C26H10F2N4S2 (P-1): calculated and measured properties

Volume. Calculations give 11.5 Å³/atom with HSE06+D3, 10.86 Å³/atom with r²SCAN+rVV10 and 11.01 Å³/atom with rVV10. In the lab it is 11.63 Å³/atom (298 K, diffraction).